At the DFT-PBEsol level, a Pr₂BiO₂(101) slab [No. 139] (11.3 Å thick layer) (remark: doubtful) shows a degree of spin polarisation around EF of 94.06 %.

At the DFT-HSE06 level, the Oᵢ⁰ defect in Sr₂CuP₂O₈ [No. 12] (supercell size: 26 atoms) (remark: not the ground state) shows a computed ε(lowest unoccupied) − ε(highest occupied) of 3.383 eV, a total magnetic moment per cell of 2 μB and a highest spin magnetic moment among all atomic sites of 0.778 μB.

At the DFT-r2SCAN level, CaMg2Bi2 [Fmmm] shows a mean atomic volume of 29.7 Å³/atom. Experimentally, CaMg2Bi2 (P-3m1) has a volume of 29.57 Å³/atom (173 K, diffraction).

According to TASK, vanadium incorporated on the Si sublattice in Na₂CdSiSe₄ [No. 82] (sublattice concentration 1/4) (remark: doubtful) has a computed largest spacing between adjacent energy levels near the Fermi level of 0.958 eV.

At the PET-OMat-S (machine-learned potential) level, vanadium incorporated on the Pt sublattice (site 1 of 3) in tetragonal Pt₃Al [No. 127] (sublattice concentration 1/24) (remark: doubtful: the cell's symmetry or starting geometry may have kept it from a lower structure) shows a substitution energy E_sub of -0.02 eV.

At the DFT-r2SCAN level, Hg substituting for Al (4-fold site) in La2ScPt4Al3 [C222] (1 in 9) shows a DOS near EF (about ±0.4 eV) of 0.700 states/eV per atom.

At the DFT-PBEsol level, the Oᵢ⁰ defect in yttrium niobate [No. 13] (relative to the pure elements, supercell of 24 atoms) shows a defect formation energy of 1.19 eV.

According to DFT-PBEsol, magnesium titanate [No. 2] has a computed band gap Eg of 3.52 eV. As measured, MgTiO3 (R-3) has a band gap of 3.7 eV (298 K).